Relaxed structures from a DFT study of interstitial Ag in Sb2Se3 (Pnma)

They can include metastable forms and reference structures, such as a clean host or a free molecule. Learned potentials proposed many of the starting structures, and made any amorphous part.

A periodic cell (AgSb24Se36, charge -1), relaxed in DD-RSH-CAM:
61
Lattice="0 0 -11.609 0 -11.9659 0 -12.0115 0 0" pbc="T T T"
Sb -4.279 -4.864 -11.324
Sb -4.287 -1.063 -11.307
Se -10.29 -8.979 -11.167
Sb -4.283 -8.952 -11.245
Se -10.311 -1.274 -11.185
Se -10.337 -4.963 -11.025
Se -6.643 -8.972 -10.185
Se -6.605 -4.988 -10.179
Se -6.641 -1.011 -10.185
Sb -11.793 -10.772 -10.035
Sb -11.694 -7.156 -9.95
Sb -11.63 -3.033 -9.85
Se -3.581 -10.998 -9.435
Se -3.537 -6.941 -9.438
Se -3.485 -2.978 -9.447
Ag -1.757 -8.971 -9.186
Se -9.602 -10.897 -8.067
Se -9.554 -7.082 -8.062
Se -9.534 -2.987 -8.045
Sb -5.618 -2.957 -7.854
Sb -5.683 -10.923 -7.801
Sb -5.644 -6.943 -7.808
Se -0.692 -5.05 -7.255
Se -0.712 -0.919 -7.226
Se -0.63 -8.96 -6.794
Se -4.449 -8.944 -6.487
Se -4.461 -4.941 -6.48
Se -4.467 -0.953 -6.497
Sb -10.105 -9.004 -6.283
Sb -10.306 -5.002 -6.338
Sb -10.304 -0.988 -6.347
Sb -1.715 -2.971 -5.38
Se -7.485 -11.02 -5.18
Sb -1.742 -11.007 -5.23
Se -7.49 -7.007 -5.193
Sb -1.743 -6.917 -5.239
Se -7.512 -3.016 -5.217
Se -11.345 -3.001 -4.395
Se -11.401 -11.026 -4.148
Se -11.403 -6.907 -4.143
Sb -6.366 -4.993 -3.854
Sb -6.309 -1.05 -3.873
Sb -6.329 -9.002 -3.849
Se -2.477 -4.885 -3.464
Se -2.476 -1.079 -3.472
Se -2.554 -8.95 -3.444
Se -8.472 -8.974 -2.294
Se -8.522 -4.982 -2.295
Se -8.459 -1.013 -2.3
Sb -0.282 -8.943 -2.164
Sb -0.262 -4.912 -2.019
Sb -0.247 -1.072 -2.004
Se -5.341 -10.967 -1.55
Se -5.35 -6.967 -1.558
Se -5.342 -2.984 -1.53
Se -1.412 -10.984 -0.681
Se -1.404 -6.929 -0.642
Sb -7.702 -10.99 -0.49
Sb -7.705 -6.962 -0.493
Sb -7.862 -2.977 -0.452
Se -1.502 -2.985 -0.537

A periodic cell (AgSb24Se36, charge +2, net moment 1 μB), relaxed in DD-RSH-CAM:
61
Lattice="0 0 -11.609 0 -11.9659 0 -12.0115 0 0" pbc="T T T"
Sb -4.224 -4.8 -11.298
Sb -4.172 -8.763 -11.153
Sb -4.252 -0.83 -11.148
Se -10.517 -9.224 -10.903
Se -10.444 -5.163 -10.924
Se -10.509 -1.137 -10.916
Se -6.631 -4.846 -10.247
Ag -8.25 -10.688 -10.039
Se -6.49 -8.65 -10.008
Se -6.585 -0.946 -10.042
Sb -11.788 -11.171 -9.559
Sb -11.63 -3.164 -9.586
Sb -11.595 -7.14 -9.525
Se -3.399 -10.828 -9.39
Se -3.392 -6.79 -9.427
Se -3.464 -2.869 -9.441
Se -9.457 -7.157 -7.989
Se -9.498 -3.133 -7.994
Se -9.669 -11.135 -7.919
Sb -5.53 -10.813 -7.806
Sb -5.516 -6.805 -7.798
Sb -5.563 -2.876 -7.782
Se -0.589 -5.127 -7.272
Se -0.619 -9.075 -7.221
Se -0.633 -1.157 -7.229
Se -4.382 -8.786 -6.453
Se -4.397 -0.864 -6.464
Se -4.33 -4.795 -6.417
Sb -10.231 -5.166 -6.245
Sb -10.295 -9.098 -6.116
Sb -10.308 -1.278 -6.125
Sb -1.698 -11.13 -5.342
Se -7.421 -10.894 -5.301
Sb -1.689 -7.1 -5.343
Sb -1.693 -3.171 -5.283
Se -7.464 -6.861 -5.228
Se -7.468 -2.934 -5.224
Se -11.363 -11.11 -4.261
Se -11.336 -7.097 -4.273
Se -11.304 -3.155 -4.272
Sb -6.253 -8.872 -3.983
Sb -6.232 -0.914 -4.005
Sb -6.299 -4.898 -3.841
Se -2.466 -9.08 -3.564
Se -2.442 -5.104 -3.502
Se -2.458 -1.146 -3.546
Se -8.513 -8.819 -2.484
Se -8.512 -0.952 -2.484
Se -8.455 -4.871 -2.25
Sb -0.334 -9.075 -2.026
Sb -0.311 -5.088 -1.902
Sb -0.333 -1.092 -1.936
Se -5.261 -10.829 -1.682
Se -5.313 -6.878 -1.549
Se -5.33 -2.834 -1.525
Sb -7.719 -10.869 -1.098
Se -1.51 -11.04 -0.644
Se -1.464 -7.075 -0.607
Se -1.49 -3.079 -0.583
Sb -7.687 -2.892 -0.467
Sb -7.646 -6.807 -0.445
